- AlCu2Ni (P3m1): DFT-PBE formation enthalpy -0.12 eV per atom
- Ti2GeO6 (C2): DFT-PBEsol formation enthalpy -2.59 eV per atom
- ordered Cd0.4Hg0.2Zn0.4S (R3m): PET-MAD-S 1.6 (machine-learned potential) formation enthalpy -0.75 eV per atom
- Ti3GeAs4O2 (P1): DFT-PBE formation enthalpy -0.92 eV per atom
- CoNiSi2 (P21): r2SCAN+rVV10 (remark: doubtful: it includes the strain energy of another functional's geometry) formation enthalpy -0.47 eV per atom
- NbTa2HfC4 (Cmmm): DFT-PBE formation enthalpy -0.75 eV per atom
- Ag5PS4 (Cmc21): PBE+rVV10L (remark: doubtful: it includes the strain energy of another functional's geometry) formation enthalpy -0.10 eV per atom
- In8Ga2PNAs8 (C2): DFT (LDA) formation enthalpy -0.20 eV per atom
- TlSe-type TlInTe2 (I4/mcm): DFT (LDA) formation enthalpy -0.31 eV per atom
- InGaS2 (P3m1): PBE+D2 (remark: doubtful: it includes the strain energy of another functional's geometry) formation enthalpy -0.51 eV per atom
- TaAlN2O (Cc): vdW-DF-cx (remark: doubtful: it includes the strain energy of another functional's geometry) formation enthalpy -1.78 eV per atom
- 2H delafossite AlAuO2: MACE-MPA-0 (machine-learned potential) formation enthalpy -2.00 eV per atom
- GeBi2Te4 (R3m): r2SCAN+rVV10 (remark: doubtful: it includes the strain energy of another functional's geometry) formation enthalpy -0.18 eV per atom; vs observed: GeBi2Te4 (alloy, R-3m): formation enthalpy -114 kJ/mol (quantitative DTA)
- ordered In0.375Ga0.625Te0.25Se0.25S0.5 (P3m1): DFT (LDA) (remark: doubtful: it includes the strain energy of another functional's geometry) formation enthalpy -0.50 eV per atom
- β-hafnium nitride iodide, two-dimensional (2D) nanosheet, layer count 1: SevenNet-0+D3(BJ) (machine-learned potential) formation enthalpy -1.65 eV per atom
- CoRuV2Ge2 (Pmn21): PW91 (remark: doubtful: it includes the strain energy of another functional's geometry) formation enthalpy -0.21 eV per atom
- Cd4CsAs3 (R-3m): DFT (r2SCAN) formation enthalpy -0.36 eV per atom
- NiTeSe (P3m1): PET-OMat-S (machine-learned potential) formation enthalpy -0.25 eV per atom
- PtSnSe4 (C2/c): optB88-vdW formation enthalpy -0.39 eV per atom
- baddeleyite (zirconia): vdW-DF-cx formation enthalpy -3.68 eV per atom; vs observed: formation enthalpy -258.2 kcal/mol (baddeleyite)
- In2SeS (P-3m1), sheet, 1 layer: PBE+D3(BJ)-ATM formation enthalpy -0.48 eV per atom
- Ni2Co2WSi7 (R3m): PET-OMat-S (machine-learned potential) formation enthalpy -0.33 eV per atom
- BiPd2SrP (I4mm): DFT (LDA) (remark: doubtful: it includes the strain energy of another functional's geometry) formation enthalpy -0.68 eV per atom
- ordered Hf0.5Zr0.5O2 (P21): DFT-PBE (remark: doubtful: it includes the strain energy of another functional's geometry) formation enthalpy -3.43 eV per atom
- ordered Cs0.25K0.75NaSe (P-43m): PET-OMAD-S (machine-learned potential) formation enthalpy -0.99 eV per atom
- TiSiN2O (Cc): DFT-PBEsol formation enthalpy -1.79 eV per atom
- PbAu2BaO4 (C2/m): DFT (r2SCAN) (remark: doubtful: it includes the strain energy of another functional's geometry) formation enthalpy -1.15 eV per atom
- Ga4P3As (Amm2): PET-OMat-S (machine-learned potential) formation enthalpy -0.39 eV per atom
- Ga4Al2Tl6S3Se9 (Cm): r2SCAN+D3(BJ) formation enthalpy -0.46 eV per atom
- MoSSe (P-3m1), two-dimensional (2D) nanosheet, layer count 1: PET-OMat-S+D3(BJ) (machine-learned potential) formation enthalpy -0.74 eV per atom
- InSe (Pnnm): SCAN (remark: doubtful: it includes the strain energy of another functional's geometry) formation enthalpy -0.58 eV per atom; vs observed: InSe (phase not stated): formation enthalpy -118 kJ/mol, or -0.6115 eV/atom (powder, 298.15 K, uncertainty 13 kJ/mol, auxiliary data not documented, oxygen combustion calorimetry)
- tantalum ditelluride (P63/mmc): PET-OMat-S (machine-learned potential) (remark: doubtful: it includes the strain energy of another functional's geometry) formation enthalpy -0.32 eV per atom